Calculated properties

## In$_2$IrO$_5$ in Pnma, no. 62
r²SCAN results
formation energy: -1.37 eV per atom

## Ag$_2$InSbO$_6$ in Pn$\bar{3}$, no. 201
r2SCAN+rVV10 results
crystal density: 7.58 g cm⁻³
energy relative to the most stable decomposition products: 38 meV/atom
cohesive energy (E$_{coh}$): 4.00 eV per atom
Fermi-level density of states: 0.54 per eV per atom

## La$_2$Fe$_3$Ga$_{14}$ in I4mm, no. 107
r²SCAN results
bulk modulus B: 83 GPa

## Co$_2$GaF$_7$ in C222$_1$, no. 20
r2SCAN+U results
net magnetization: 0.00 Bohr magnetons per atom

## Ti$_4$Mo$_2$Mn$_7$ in R$\bar{3}$m, no. 166
r²SCAN results
net magnetization: 0.00 Bohr magnetons per atom

## CaCuF$_4$ in I4/mcm, no. 140
r2SCAN+U results
maximum local magnetic moment: 0.79 Bohr magnetons
spontaneous magnetization: 0.00 T
lowest energy among non-FM spin configurations, referenced to FM: -1 meV per magnetic atom

## LiBa$_3$Sc$_2$GaAs$_2$O$_5$ in I$\bar{4}$m2, no. 119, light: sun, lifetime: 1, gap: G0W0, bands: semilocal
a photovoltaic cell's simulation (drift-diffusion, with G0W0's gap and AMSET on r2SCAN's bands) results
solar cell efficiency: 16.3 %
V$_{oc}$ under sunlight: 1.05 V
J$_{sc}$/P$_{in}$ under sunlight: 192 mA/W
FF (solar illumination): 81 %

## MnRhBe2 in Fm-3m
r²SCAN results
maximum local magnetic moment: 3.31 Bohr magnetons
spontaneous magnetization: 0.92 T
magnitude of the spin polarization at the Fermi level: 48 %
lowest energy among non-FM spin configurations, referenced to FM: 49 meV per magnetic atom

## TiMn$_2$Rh in P4/nmm, no. 129
r²SCAN results
net magnetization: 0.00 Bohr magnetons per atom

## TiPt6In in Fm-3m
r²SCAN results
net magnetization: 0.00 Bohr magnetons per atom

## CoPdZrO6 in P312
r²SCAN results
maximum local magnetic moment: 0.75 Bohr magnetons
spontaneous magnetization: 0.00 T
lowest energy among non-FM spin configurations, referenced to FM: -9 meV per magnetic atom

## MgNb2N4 in Cm
r²SCAN results
net magnetization: 0.00 Bohr magnetons per atom

## ZnGeO2 in Pc
r²SCAN results
net magnetization: 0.00 Bohr magnetons per atom

## NiPd$_{11}$Tl$_4$H$_3$ in Pmmm, no. 47
r²SCAN results
remark: the magnetic order is undecided
maximum local magnetic moment: 0.73 Bohr magnetons
spontaneous magnetization: 0.03 T
magnitude of the spin polarization at the Fermi level: 40 %
lowest energy among non-FM spin configurations, referenced to FM: 1.1 meV per magnetic atom

## CoRu2 in R-3m
r²SCAN results
rigidity modulus: 125 GPa
elastic modulus (E): 326 GPa

## Ta$_3$SiBi$_2$ in C2, no. 5
r2SCAN+rVV10 results
net magnetization: 0.00 Bohr magnetons per atom

## Ni$_2$O$_3$ in R$\bar{3}$c, no. 167
r2SCAN+U+rVV10 results
crystal density: 6.08 g cm⁻³
Fermi-level density of states: 0.301 per eV per atom
experiment: Ni2O3 (phase not stated): density 4.83 g/cm³

## Al$_2$GeSiTe$_6$ in P1, no. 1
r2SCAN+rVV10 results
formation energy: -0.26 eV per atom

## MnFeF$_6$ in P$\bar{3}$, no. 147, transition: Curie
HSE06 fit to orders results
Weiss temperature θ from exchange constants fitted to HSE06 spin-configuration energies: -197 K

## CoMoN$_2$ in P6$_3$/mmc, no. 194, spin polarisation off
r²SCAN results
bulk modulus B: 344 GPa

## Cd$_2$AsSe$_4$F in P1, no. 1
r2SCAN+rVV10 results
cell volume per atom: 25.7 Å³ per atom

## WMo in Fd-3m
r²SCAN results
crystal density: 14.72 g cm⁻³
energy relative to the most stable decomposition products: 7 meV/atom
cohesive energy (E$_{coh}$): 6.80 eV per atom
Fermi-level density of states: 0.51 per eV per atom

## BiSc$_2$AlTe$_5$ in P6$_3$/mmc, no. 194
r2SCAN+rVV10 results
remark: the magnetic order is undecided
maximum local magnetic moment: 0.58 Bohr magnetons
spontaneous magnetization: 0.00 T
magnitude of the spin polarization at the Fermi level: 0.00 %
lowest energy among non-FM spin configurations, referenced to FM: 0.0 meV per magnetic atom

## NbMoO$_2$ in P2$_1$/c, no. 14
r²SCAN results
formation energy: -1.95 eV per atom

## Ni$_{12}$OsTa$_7$Te$_{12}$ in P2/m, no. 10
r2SCAN+rVV10 results
crystal density: 9.81 g cm⁻³
energy relative to the most stable decomposition products: 28 meV/atom
cohesive energy (E$_{coh}$): 5.24 eV per atom
Fermi-level density of states: 0.48 per eV per atom

## CaMn$_2$GeN$_4$ in P2$_1$/c, no. 14
r2SCAN+U results
net magnetization: 0.00 Bohr magnetons per atom

## Cu$_2$Hg$_2$SiSe$_5$ in C222$_1$, no. 20
r2SCAN+rVV10 results
net magnetization: 0.00 Bohr magnetons per atom

## Fe$_{19}$Ga$_9$O$_{40}$ in C2, no. 5
r2SCAN+U results
cell volume per atom: 10.8 Å³ per atom

## InSbSe$_3$ in R3m, no. 160, spin polarisation off
r2SCAN+rVV10 results
calculated lowest direct bandgap: 1.05 eV
experiment: InSbSe3 (Pnma): band gap 0.92 eV (optical measurement)

## CaY$_5$Ni$_2$N$_6$ in P4mm, no. 99
PBEsol results
calculated band gap: 0.00 eV

## Mo$_2$O$_2$BrCl$_5$ in P2$_1$, no. 4
r2SCAN+U+rVV10 results
bulk modulus B: 16 GPa

## Li$_4$CoFeS$_4$ in P1, no. 1
r²SCAN results
rigidity modulus: 25 GPa
elastic modulus (E): 64 GPa